formula & space group & case & functional & remark & result & experimental value \\
\hline
Cs$_3$KPb$_4$O$_6$ & R3, No. 146 & - & HSE & - & cell volume per atom 26.5 Å³/atom & - \\
defect chalcopyrite HgAl$_2$Se$_4$ & - & - & PET-OMAD-S (machine-learned potential) & - & G$_{VRH}$ 19.54 GPa; polycrystalline Young's modulus (Hill) 49.55 GPa; C$_{11}$ 51.59 GPa; C$_{12}$ 23.04 GPa; C$_{13}$ 29.72 GPa; C$_{33}$ 52.82 GPa & - \\
inverse Heusler Mn$_2$FeAl & - & - & MACE-MPA-0 (machine-learned potential) & - & formation energy -0.16 eV atom⁻¹ & - \\
ScNi$_4$Pb & Cmmm, No. 65 & cell parameters taken from ScNi$_4$Ga & MACE-MPA-0 (machine-learned potential) & without LO-TO splitting & highest Γ-point phonon frequency 421 1/cm & - \\
Al$_3$NPAs & Imm2, No. 44 & -3% biaxial strain in (001), no Poisson relaxation & HSE & - & calculated electronic band gap 0.90 eV & - \\
K$_2$HfTeO$_6$ & Fm$\bar{3}$m, No. 225 & - & GGA-PBEsol & - & incompressibility 167 GPa & - \\
TaPd & P4/nmm, No. 129 & - & GGA-PBEsol & - & electronic density of states near the Fermi level (within about 0.4 eV) 0.613 states/eV per atom & - \\
h-BN & - & +1.5% strain applied along the [1$\bar{1}$00] axis & GFN1-xTB (tight binding) & - & wavenumber of the lowest-lying optical phonon at the Brillouin zone centre (negative if imaginary) 10.64 1/cm & - \\
TaVW$_4$Mo$_2$ & P$\bar{4}$m2, No. 115 & - & HSE & doubtful: it includes the strain energy of another functional's geometry & formation energy -0.10 eV atom⁻¹ & - \\
ZnIn$_2$SnN$_4$ & I$\bar{4}$, No. 82 & - & HSE & - & calculated direct band gap 0.861 eV & - \\
MgSnN2 & Cm & - & r²SCAN & - & calculated electronic band gap 0.94 eV & MgSnN2 (alloy, Fm-3m): band gap = 2.3 eV \\
NaIn$_3$As$_2$Te$_2$ & P$\bar{4}$m2, No. 115 & - & r²SCAN & - & ρ$_{calc}$ 4.846 g/cm³; average distance from each atom to its closest neighbor 2.743 angstrom; unit-cell parameter a 4.406 angstrom; unit-cell parameter c 13.63 angstrom; average Na-site bond length (4 nearest neighbors) 3.051 angstrom & - \\